First-principles data

According to PET-MAD-S 1.6 (machine-learned potential), BaCu2Al (Pmmn) has a volume of 23.1 Å³/atom. At the PET-OMAD-S (machine-learned potential) level, monoclinic Ca-Cu-Sn compound Ca2Cu2Sn (C2/c) shows a volume of 21.2 Å³/atom. At the MACE-MPA-0 (machine-learned potential) level, beta-N4Sn3 (P6_3/m) shows a volume of 17.1 Å³/atom. At the DFT-PBEsol level, orthorhombic rubidium titanium fluoride Rb2TiF5 (Immm) shows a volume of 18.4 Å³/atom. According to DFT-PBEsol, tetragonal Ba-Zn compound Ba2Zn (I4/mcm) has a volume of 40.1 Å³/atom. At the PET-OMat-S (machine-learned potential) level, rhombohedral Zr-Pd-Al compound ZrPd4Al3 (R-3m) shows a volume of 15.8 Å³/atom. At the PET-OMat-S (machine-learned potential) level, wurtzite AlAs shows a volume of 23.6 Å³/atom. As measured, AlAs (F-43m) has a volume of 22.67 Å³/atom (diffraction). At the PET-OMAD-S (machine-learned potential) level, tetragonal scandium hafnium germanide Sc2HfGe2 (P4/mbm) shows a volume of 19.0 Å³/atom.